When Pd3Cu3Sb2 [R-3m] (at 4 GPa) is calculated with DFT-PBEsol, the density of states within about 0.2 eV of the Fermi energy is 0.375 states/eV per atom.

We ran PET-OMat-S (machine-learned potential) on InAlGa2S6 [Cm, #8] and found that its average volume per atom is 20.8 Å³ per atom.

We ran DFT (LDA) on GeSi3O8 [C2, #5] (under biaxial strain of -2% in the (100) plane) and found that its distance from Si to its farthest first-shell neighbor is 1.620 Å and its lattice strain Δd/d0 of the (100) planes is 0.252 %.

When MgNi3O4 [R-3m, #166] (at 6 gigapascals) is calculated with DFT-PBE, the largest local spin magnetic moment μ_spin is 1.340 Bohr magnetons.

We ran r2SCAN+rVV10 on MoReTe4 [P-6m2, #187] and found that its density of states within about 0.2 eV of the Fermi energy is 0.316 states/eV per atom, its electron spin polarization in an energy window around EF is 78.26 % and its largest local spin magnetic moment μ_spin is 1.011 Bohr magnetons.

As measured, unstrained WS2 (3R, R3m) has an electronic permittivity of 6.8 (along c, from reflectance at 0.83 um, at liquid-nitrogen temperature). As measured, unstrained WS2 (P63/mmc) has a refractive index of 3.75 (at 1550 nm, in the basal plane, spectroscopic ellipsometry). We ran PBE+D3(BJ) on WS2 (tungsten disulfide) [P63/mmc, #194] ((0001) in-plane biaxial strain of +2.4%, no out-of-plane cell relaxation) and found that its wavenumber of the lowest-lying optical phonon at the Brillouin zone centre (negative if imaginary) is 26.74 1/cm, its ε∞ (isotropic average) is 11.78 and its direction-averaged n(0) is 3.433.

We ran PET-OMat-S (machine-learned potential) on PbZnSeTe [R3m] and found that its average volume per atom is 29.3 Å³ per atom.

In the lab, unstrained NiTiO3 (R-3) shows a saturation moment per atom of 0.446 μB (in a saturating field, 1.5 K, pulsed-field magnetisation). We ran DFT-PBE on NiTiO3 [R3c] (+1% biaxial strain in the (0001) plane) and found that its net spin moment is 0.00 Bohr magnetons per atom.

We ran DFT-PBE on CoAs2 (cobalt diarsenide) [Pnnm, #58] (uniaxial strain ε = +1% along [100]) and found that its density of states within about 0.2 eV of the Fermi energy is 0.343 states/eV per atom, its E_strain is 0.811 meV per atom and its axial stress under uniaxial loading (tensile positive) is 1.729 GPa.

When TiTaSi2 [P-6m2, #187] is calculated with MACE-MPA-0 (machine-learned potential) (remark: without LO-TO splitting), the highest phonon wavenumber at q = 0 (without LO–TO splitting) is 233 1/cm.

When TiNbCN [R3m, #160] is calculated with DFT-PBE, the mass per unit volume is 6.599 g/cm³, the average nearest-neighbor distance is 2.165 Å, the lattice parameter along the a axis is 3.088 Å, the c-axis lattice parameter is 15.25 Å and the mean distance d_avg of the 6 nearest atoms from the Ti site is 2.166 Å.

We ran DFT-PBE on w-aluminum nitride (under biaxial strain of +1% in the (0001) plane) and found that its E_strain is 2.846 meV per atom and its average in-plane stress (tensile positive) is 4.289 GPa.

We ran PBE+SOC on InGaSb2 [F-43m, #216] (remark: doubtful: it includes the strain energy of another functional's geometry) and found that its E − E(P-4m2 ordering) is 5.565 meV per atom.

When RuRh [P2/m, #10] ((010) in-plane biaxial strain of +2.25%, no out-of-plane cell relaxation) is calculated with rev-vdW-DF2, the D(EF) is 1.198 states/eV per atom.

When BN (hexagonal layered, P63/mmc) is measured, the smallest direct gap is 6.36 eV (film, 300 K, photocurrent excitation spectroscopy). When BN (boron nitride) [P-6m2, #187] (uniaxial strain ε = -3% along [11-20]) is calculated with GLLB-SC, the computed direct gap Eg,dir is 7.544 eV.

We ran DFT-PBEsol on Fe2CoGa [Fm-3m, #225] and found that its E_f is -0.07 eV atom⁻¹.

When InGaNAs [R3m, #160] is calculated with DFT-PBE (remark: doubtful), the Fermi velocity averaged over the Fermi surface is 3.691 10⁵ m/s.

In experiments on WSi2 (I4/mmm), the highest zone-centre phonon is 450 cm⁻¹ (film, Raman scattering). When tetragonal WSi2 [I4/mmm] (-3.6% biaxial strain in the (001) plane, other dimensions held) is calculated with DFT-PBEsol (remark: doubtful: differences from other cells or methods may come from unequal k-meshes, smearings or other settings; without LO-TO splitting), the highest phonon wavenumber at q = 0 (without LO–TO splitting) is 464 1/cm.

We ran r2SCAN+D3(BJ) on BiBr3 [P6322] (-1.5% biaxial strain in the (0001) plane) and found that its mh* (harmonic average over directions) is 2.048 m_e, its E_strain is 1.889 meV per atom and its average in-plane stress (tensile positive) is -0.589 GPa.

We ran rev-vdW-DF2 on VSnPtSe6 [P3m1, #156] (under biaxial strain of -1% in the (0001) plane) and found that its average volume per atom is 22.3 Å³ per atom.

We ran DFT (LDA) on Zn2SSe [Cm, #8] (+3.6% [001]/[010] shear strain) and found that its mh* (harmonic average over directions) is 0.364 m_e, its E_strain is 2.249 meV per atom and its shear stress σs is 0.976 GPa.

When NbRuO4 [Cmmm, #65] (under biaxial strain of +1% in the (010) plane) is calculated with DFT-r2SCAN (remark: doubtful), the E_strain is 4.258 meV per atom.

When BaCaSn2O6 [P4/mmm] is calculated with SevenNet-l3i5 (machine-learned potential), the elastic stiffness constant C44 is 68.04 GPa, the Poisson's ratio (Voigt–Reuss–Hill average) is 0.262, the polycrystalline P-wave velocity is 6.453 km s⁻¹, the transverse wave speed cT in a polycrystalline solid is 3.665 km s⁻¹ and the Debye temperature ΘD from the average sound velocity is 502.6 K.

We ran DFT-PBEsol on Mg2Sn (magnesium stannide) [Fm-3m, #225] (constrained to the Mg2Ge lattice) and found that its Hill-averaged shear modulus GH is 37.28 GPa, its Hill-averaged Young's modulus is 97.61 GPa, its elastic stiffness constant C11 is 126.9 GPa, its elastic stiffness constant C12 is 64.28 GPa, its elastic stiffness constant C44 is 41.91 GPa and its Poisson's ratio (Voigt–Reuss–Hill average) is 0.309.

We ran PBE0 on Si2TeS3 [C2, #5] and found that its computed direct gap Eg,dir is 3.699 eV.

When Zn6SeTe5 [P3m1, #156] is calculated with HSE06@PBE, the computed band gap Eg is 1.55 eV.

We ran DFT-PBEsol on WMoO6 [P4cc, #103] (remark: doubtful) and found that its conduction-band effective mass is 0.25 m_e.

As measured, Te (P3121) has a volume of 34.00 Å³/atom (diffraction). We ran DFT-PBEsol on Te (tellurium) [P3121, #152] and found that its average volume per atom is 32.0 Å³ per atom.

When MoIrSi [F-43m] (on the lattice of MoCoSi) is calculated with DFT-r2SCAN, the wavenumber of the lowest-lying optical phonon at the Brillouin zone centre (negative if imaginary) is 332.1 1/cm.

As measured, ZrZn2 (Fd-3m) at ambient pressure has a volume of 16.86 Å³/atom (diffraction). We ran DFT-PBEsol on MgCu2-type ZrZn2 (at 7.5 gigapascals) and found that its average volume per atom is 15.2 Å³ per atom.

We ran PW91 on LaHfCoAu [Amm2, #38] and found that its computed band gap Eg is 0.00 eV.

We ran DFT (LDA) on Hf6C5 [C2/m, #12] and found that its density of states within about 0.4 eV of the Fermi energy is 0.226 states/eV per atom.